formula  space group  case  functional  remark  result  experiment
In4Sn5  #12  (010) surface, thickness t = 7.2 Å  r2SCAN+SOC  doubtful  average DOS within approximately ±0.2 eV of the Fermi level 0.315 states/eV per atom  -
CsKNa2Te2  #164  -  MS-PBEl  -  mh* (harmonic average over directions) 0.863 m_e  -
Ca2Au4Ga3Sn  P-4m2  neutral Sn-on-Ga antisite (4-fold site), 30-atom cell, from the pure elements  r2SCAN  -  formation energy E_f 0.25 eV  -
NbMo2Al8  C2/m  (100) surface, 4.5 Å film  r2SCAN  -  work function φ 4.13 eV  -
HfZrBi  Pnma  (001) surface, 14.2 Å film  HSE06  -  average DOS within approximately ±0.2 eV of the Fermi level 0.700 states/eV per atom  -
MoTe2  P63mc  sheet, 3 layers  r2SCAN  doubtful  ionisation energy 4.94 eV  MoTe2 (P63/mmc): ionisation energy = 4.9 eV ((0001) face, photoemission)
Pd2CuIn4  #166  -  HSEsol  -  calculated bandgap 0.00 eV  -
zinc-blende beryllium selenide  -  Bi_{Se}, 1/27 substitution  HSE06  doubtful: it includes the strain energy of another functional's geometry  energy of substitution 4.56 eV  -
rubidium tetracyanoborate  #88  In_{B}, 1/4 substitution  BEEF-vdW  doubtful: it includes the strain energy of another functional's geometry  energy of substitution 2.11 eV  -
Mg2Au4AgAl  #166  -  r2SCAN  -  ΔEf -0.45 eV per atom  -
Ba3AsPS8  P3m1  -  PET-OMAD-S (machine-learned potential)  -  volume 25.4 Å³ per atom  -
TiTe4  #124  (110) surface, thickness t = 13.7 Å  r2SCAN+SOC  doubtful: it includes the strain energy of another functional's geometry  E_surf 0.14 J/m²  -
Na4LiI5  #71  neutral V_{Li}, 50-atom host supercell  r2SCAN  -  mean outward NN displacement Δr around the defect 0.141 angstrom; maximum host-atom displacement Δr_max 0.198 angstrom  -
LiLuTe2  #166  (11-20) surface, thickness t = 10.5 Å  MS-PBEl  -  CBM depth below vacuum 3.52 eV  -
MoPO4F  #15  -  PBEsol  doubtful: differences from other cells or methods may come from unequal k-meshes, smearings or other settings  maximum local spin moment 1.044 Bohr magnetons  -
Ca4IrO6  #167  P_{O}, 8.33% P doping  r2SCAN  -  lattice parameter along the a axis 9.162 angstrom; cell length c 11.75 angstrom; mean nearest-neighbor distance dNN of the dopant site 1.717 angstrom; relative change in volume per atom 4.196 %  -
CrN2  P63/mmc  -  r2SCAN  -  lattice parameter along the a axis 2.714 angstrom; cell length c 7.320 angstrom  a = 2.747, c = 7.367 Å (synchrotron X-ray diffraction at 0.1 MPa)
YScIn6  #123  Cd_{In} (next to 8 In and 4 Y), 1/24 substitution  r2SCAN+rVV10  -  energy of substitution 0.14 eV  -
LaSeCl  #62  (100) surface, thickness t = 18.8 Å  r2SCAN  -  calculated bandgap 1.58 eV  -
HfPd2Ag  #123  neutral H_{i}, 32-atom host supercell  optB88-vdW  -  average DOS within approximately ±0.4 eV of the Fermi level 0.367 states/eV per atom  -
Ta7Ir6  R-3m  -  r2SCAN  -  volume 16.4 Å³ per atom  -
In3Al2N5  #44  neutral V_{Al}, 30-atom host supercell  r2SCAN  -  mean outward NN displacement Δr around the defect 0.320 angstrom; maximum host-atom displacement Δr_max 0.370 angstrom  -
MgPd9Cu2  P4/mmm  neutral Cu vacancy, 48-atom cell  r2SCAN  -  average DOS within approximately ±0.4 eV of the Fermi level 0.863 states/eV per atom  -
TeSe2  -  S substituting for Se in a sheet, 1 in 24  HISS  -  CBM depth below vacuum 5.16 eV  -
Ca2CdI6  #12  -  PET-MAD-S 1.6+D3(BJ) (machine-learned potential)  -  volume 38.5 Å³ per atom  -
V10Mo  #12  (001) surface, thickness t = 16.8 Å  HSE06  -  work function φ 3.88 eV  -
Mo3ReS7Te  #6  neutral V_{S} (site 6 of 7), 24 atoms per supercell, pure elements as reference  HSE06  doubtful: it includes the strain energy of another functional's geometry  formation energy E_f 3.07 eV  -
BaSrGa2Al2  #99  neutral V_{Ga} (site 2 of 2), 24 atoms per supercell, pure elements as reference  PET-OMat-S (machine-learned potential)  -  formation energy E_f 1.62 eV  -
Ru3Co6Cu5  #156  -  r2SCAN  -  average DOS within approximately ±0.4 eV of the Fermi level 0.803 states/eV per atom; spin polarisation in the vicinity of the Fermi level -21.92 %; maximum local spin moment 1.925 Bohr magnetons  -
Y2HfO5  #15  -  LC-ωPBE  -  calculated largest eigenvalue gap in the neighborhood of the Fermi level 11.65 eV; calculated HOMO-LUMO gap 11.65 eV  -
In7GaSe5S3  -  Sn_{In} (site 1 of 7) in a sheet, 1/14 substitution  HSE06  doubtful  work function φ 4.44 eV  -
VMo4GeSi2  #140  (101) surface, thickness t = 6.5 Å  r2SCAN  -  average DOS within approximately ±0.2 eV of the Fermi level 0.704 states/eV per atom  -